Cu2NiSn (Amm2), +1.2% uniaxial strain along [010] by GGA-PBEsol -> a 4.237 Å, b-axis length 5.498 Å, lattice parameter c 9.165 Å, mass density 9.472 g/cm^3, ⟨dNN⟩ 2.563 Å, minimum distance from Cu to its nearest neighbors 2.508 Å
tetragonal Hf3Si2 (P4/mbm) by PET-OMat-S (machine-learned potential) -> average volume per atom 18.1 Å³ per atom
SiC3 (Imm2), +1% uniaxial strain along [100] by GGA-PBEsol -> first-shell Si bond distance (max.) 1.921 Å, mean lateral strain ε_lat -0.087 %
orthorhombic Cu3Ge by r2SCAN+D3(BJ) -> D(E) averaged from about 0.2 eV below to about 0.2 eV above EF 0.263 states/eV per atom
tetragonal Ba2ZrTiO6 (P4/mmm), under 4 GPa by PW91 (remark: doubtful) -> directional harmonic mean hole mass ⟨1/mh*⟩⁻¹ 1.202 m0
tetragonal PbTiO3 (P4mm), biaxial ε∥ = -0.5%, (110) plane by GGA-PBEsol -> average volume per atom 12.5 Å³ per atom [lab value: unstrained PbTiO3 (P4mm): volume = 12.63 Å³/atom (diffraction)]
AlYO3 (P3m1) by GW (G0W0 from PBE) -> calculated bandgap energy 4.11 eV
rhombohedral Mg4CePtAg2 (R-3m), -1.5% strain along [11-20], no Poisson relaxation by GGA-PBEsol -> total magnetic moment per atom 0.13 μ_B/atom
cubic SrSnO3, under 8 GPa by DFT-LDA (remark: doubtful) -> directional harmonic mean hole mass ⟨1/mh*⟩⁻¹ 0.960 m0
rhombohedral ZrSn3Se8 (R-3m) by DFT-LDA (remark: doubtful) -> D(E) averaged from about 0.4 eV below to about 0.4 eV above EF 0.270 states/eV per atom
rock-salt LaP by GGA-PBE -> VRH shear modulus G 45.08 GPa, VRH Young's modulus 111.6 GPa, second-order elastic constant C11 160.1 GPa, second-order elastic constant C12 26.47 GPa, second-order elastic constant C44 34.47 GPa
trigonal MgHgSe2 (P3m1) by r²SCAN -> lowest optical-branch frequency at the BZ center (negative for an imaginary mode) 33.95 1/cm
orthorhombic Mo10Ge3Si3 (Fmm2) by GGA-PBEsol (remark: doubtful: it includes the strain energy of another functional's geometry) -> ΔEf -0.29 eV/atom
tetragonal HfZr2TiO8 (I-4) by GGA-PBEsol -> ΔEf -3.47 eV/atom
orthorhombic Ag4Bi (Ccce), under 1.5 GPa by r2SCAN+rVV10 -> D(E) averaged from about 0.2 eV below to about 0.2 eV above EF 0.299 states/eV per atom
orthorhombic PbSe (Cmcm), under uniaxial strain of +2.4% in the [100] direction by rev-vdW-DF2 (remark: without LO-TO splitting) -> highest-frequency Γ mode without LO–TO splitting 138 1/cm
trigonal MnCo8Ni (P3m1) by PET-OMat-S (machine-learned potential) -> B0 132 GPa
tetragonal B2AsSb (P-4m2), biaxial ε∥ = -2%, (001) plane by DFT-LDA -> lowest optical-branch frequency at the BZ center (negative for an imaginary mode) 153.7 1/cm
trigonal InAl3N4 (P3m1), under 6 GPa by GGA-PBEsol -> static dielectric constant ε0 9.5
AgBSi (P63/mmc) by GGA-PBEsol -> D(E) averaged from about 0.2 eV below to about 0.2 eV above EF 0.149 states/eV per atom
cubic perovskite LaNiO3, under 3 GPa by GGA-PBEsol -> a 3.764 Å, mass density 7.649 g/cm^3, ⟨dNN⟩ 2.038 Å [lab value: LaNiO3 (rhombohedral, R-3c) at ambient pressure: density = 7.219 g/cm³]
tetragonal RhAl2 (P4/mmm) by GGA-PBEsol -> average volume per atom 16.7 Å³ per atom
monoclinic RhCu3Al8 (C2), biaxial ε∥ = +1.2%, (001) plane by DFT-LDA -> first-shell Al bond distance (max.) 3.249 Å, strain along the (001) plane normal -1.654 %
PtPd3Si4 (Pm) by PET-OMat-S (machine-learned potential) -> VRH shear modulus G 59.16 GPa, VRH Young's modulus 156.9 GPa, ν (Hill average) 0.326, longitudinal sound speed in the polycrystalline material 5.169 km/s, polycrystalline transverse sound velocity 2.625 km/s, elastic Debye temperature θD 354.0 K
rhombohedral LaSb5O12 (R-3m), biaxial ε∥ = +2.4%, (0001) plane by r²SCAN -> calculated direct gap Eg,dir 3.606 eV
half-Heusler HfPtGe (F-43m) by rSCAN -> calculated bandgap energy 1.29 eV
GeSnS2Se2, isolated sheet by GLLB-SC -> directional harmonic mean hole mass ⟨1/mh*⟩⁻¹ 0.470 m0
rhombohedral Sc2CrFeO6 (R3) by GGA-PBE -> ΔEf -2.56 eV/atom
tetragonal TaHfC2 (P4/mmm) by DFT-LDA -> ΔEf -0.87 eV/atom
In3GaSe3S, sheet, -2.4% biaxial strain in its plane by GGA-PBEsol (remark: doubtful) -> CBM depth below vacuum 4.17 eV
orthorhombic WMo3Te8 (Pmm2) by GGA-PBE (remark: doubtful) -> effective mass of electrons 0.54 m0
monoclinic Ge3Si3N8 (Pm), biaxial ε∥ = +1.5%, (100) plane by GGA-PBEsol -> effective mass of electrons 0.36 m0